According to WC, trigonal In2YN3 in P-3m1 has a hole effective mass (harmonic mean over directions) of 0.614 m0, a G_Hill of 97.51 GPa, a Hill Young's modulus EH of 246.2 GPa, a single-crystal elastic constant C11 of 324.7 GPa and a single-crystal elastic constant C12 of 105.6 GPa.

At the vdW-DF-C09 level, orthorhombic ordered Zr0.5Ti0.5C in Pmmn shows an electronic DOS in a window of about ±0.2 eV centered on the Fermi energy of 0.150 states/eV per atom.

According to EAM (force field), tetragonal Al2PtCo in P4/mmm (at 6 GPa) has a volume per atom of 13 A^3/atom.

According to PBEsol, Ga3P2As in Cm (Imm2 order) has an energy relative to the ordered Cm structure of -2.094 meV atom⁻¹.

At the SevenNet-l3i5 (machine-learned potential) level, orthorhombic In2Ca2O5 in Pmm2 shows a minimum optical phonon frequency ω_min at the Γ point (imaginary modes negative) of 78.87 cm-1.

According to SevenNet-l3i5 (machine-learned potential), cubic NbZrBaNaO6 in F-43m has an E_f of -2.8 eV/atom.

At the PET-OMat-S (machine-learned potential) level, SnGeC3 in R3m (remark: without LO-TO splitting) shows a highest phonon wavenumber at q = 0 (without LO–TO splitting) of 1040 cm-1.

According to r²SCAN, trigonal ScBP2 in P-3m1 has an electronic DOS in a window of about ±0.2 eV centered on the Fermi energy of 0.238 states/eV per atom.

When unstrained TiO2 (rutile, P42/mnm) is measured, the highest zone-centre phonon is 24.78 THz, or 826.6 cm⁻¹ (B2g mode, Raman scattering). At the GFN1-xTB (tight binding) level, TiO2-II in Pbcn (+1% uniaxial strain along [001], other dimensions held) (remark: without LO-TO splitting) shows a highest phonon wavenumber at q = 0 (without LO–TO splitting) of 699 cm-1.

In experiments on unstrained Fe4N (Pm-3m), the ordered moment is 2 μB (for Fe, face-centre site). According to revPBE, cubic Fe4N in Pm-3m (+1% uniaxial strain along [001]) has an electronic DOS in a window of about ±0.2 eV centered on the Fermi energy of 1.262 states/eV per atom, a spin polarisation of the electronic states near the Fermi level of -34.89 % and a largest local spin magnetic moment μ_spin of 2.924 μB.

According to PBEsol, orthorhombic Pd5Pt4Fe2Mn in Pmmm (on the lattice of MnFe2Pt4Ni5) has an electronic DOS in a window of about ±0.4 eV centered on the Fermi energy of 0.905 states/eV per atom, a spin polarisation of the electronic states near the Fermi level of -21.35 % and a largest local spin magnetic moment μ_spin of 3.479 μB.

According to optB88-vdW, orthorhombic SnSi2O6 in C222 has a calculated lowest direct band-gap energy E_dir of 3.279 eV.

When unstrained SnAu5 (R32) is measured, the volume is 17.88 Å³/atom (diffraction). According to r²SCAN, ζ′-SnAu5 (-0.75% biaxial strain in the (0001) plane) (remark: doubtful: the k-mesh, or the interpolation on it, may be too coarse) has a volume per atom of 18 A^3/atom.

According to PBEsol, tetragonal WHfO4 in I-4m2 has an E_f of -2.5 eV/atom.

According to PET-OMat-S (machine-learned potential), trigonal Cd2LaGe2 in P-3m1 has a bulk modulus K of 56 GPa.

According to r²SCAN, AlGa2P3 in Imm2 (at 8 GPa) has a G_Hill of 57.05 GPa, a Hill Young's modulus EH of 148.0 GPa, a VRH Poisson's ratio of 0.297, a polycrystalline longitudinal sound velocity of 7.202 km/s and an aggregate shear-wave velocity VS of 3.870 km/s.

According to PBE+D3, hexagonal ordered In0.5Ga0.5Se in P63mc has a calculated lowest direct band-gap energy E_dir of 0.308 eV.

At the PET-OMat-S (machine-learned potential) level, tetragonal AlRuCe2O6 in P4/mmm (at 10 GPa) shows a volume per atom of 11 A^3/atom.

When GaAlO3 (alloy, R-3c) is measured, the band gap is 6.45 eV (film, XPS energy-loss onset). At the HSE06@PBE level, GaAlO3 in P21 (+1.5% uniaxial strain along [100]) shows a calculated energy gap of 5.1 eV.

At the GFN1-xTB (tight binding) level, tetragonal Ge4C in I-4m2 shows a minimum optical phonon frequency ω_min at the Γ point (imaginary modes negative) of 45.02 cm-1.

Experiment gives unstrained Si (Fd-3m) a volume of 20.02 Å³/atom (diffraction). At the PBEsol level, hexagonal diamond Si (+1.6% uniaxial strain along [0001]) shows a volume per atom of 20 A^3/atom.

In the lab, unstrained Ni (Fm-3m) shows an ordered moment of 0.62 μB (for Ni, neutron scattering). At the PBE level, Ni in Fm-3m (+2.4% biaxial strain in the (111) plane, other dimensions held) shows an electronic DOS in a window of about ±0.2 eV centered on the Fermi energy of 1.780 states/eV per atom, an average electron speed at the Fermi level of 2.646 10⁵ m/s, a spin polarisation of the electronic states near the Fermi level of -79.77 %, a largest local spin magnetic moment μ_spin of 0.638 μB, a strain energy of 17.00 meV atom⁻¹ and a half-trace of the in-plane stress tensor (compression negative) of 9.924 GPa.

According to MACE-MPA-0 (machine-learned potential), trigonal ordered Cd0.5Hg0.5Se in P3m1 (remark: without LO-TO splitting) has a highest phonon wavenumber at q = 0 (without LO–TO splitting) of 160 cm-1.

Experiment gives Os2Si3 (Pbcn) a = 11.094, b = 8.927, c = 5.551 Å (diffraction, on the paper's own axes) and a density of 11.15 g/cm³ (orthorhombic, X-ray density). According to PBEsol, orthorhombic Os2Si3 in Pbcn has a lattice constant a of 11.15 Å, a b-axis lattice constant of 8.971 Å, a cell length c of 5.583 Å, a theoretical density of 11.06 g/cc, a mean nearest-neighbor separation of 2.366 Å and a shortest bond length from Os to its first coordination sphere of 2.338 Å.